{"formula": "K4BeSb2", "sg": "R-3m, rhombohedral", "xc": "r2SCAN+rVV10, fully quasi-harmonic", "fully quasi-harmonic mean linear thermal expansivity at T = 300 K computed with r2SCAN [ppm/°C]": 27.0}
{"formula": "Th2Ir3Al9", "sg": "Cmcm", "xc": "DFT (r2SCAN)", "fully quasi-harmonic mean linear thermal expansivity at T = 300 K computed with r2SCAN [ppm/°C]": 8.3, "percentage of the positive CTE contribution offset by negative-Grüneisen modes at 300 K (r2SCAN) [%]": 0.0}
{"formula": "Ho6WO12", "sg": "R-3, rhombohedral", "xc": "DFT (r2SCAN)", "fully quasi-harmonic mean linear thermal expansivity at T = 300 K computed with r2SCAN [ppm/°C]": 8.5, "percentage of the positive CTE contribution offset by negative-Grüneisen modes at 300 K (r2SCAN) [%]": 0.0}
{"formula": "epsilon-TiH2", "measured": "TiH2 (Fm-3m): linear thermal expansion coefficient 12.53 10⁻⁶/K (powder, 303 to 673 K, in-situ EXAFS)", "xc": "r2SCAN, fully quasi-harmonic", "fully quasi-harmonic mean linear thermal expansivity at T = 300 K computed with r2SCAN [ppm/°C]": 7.4}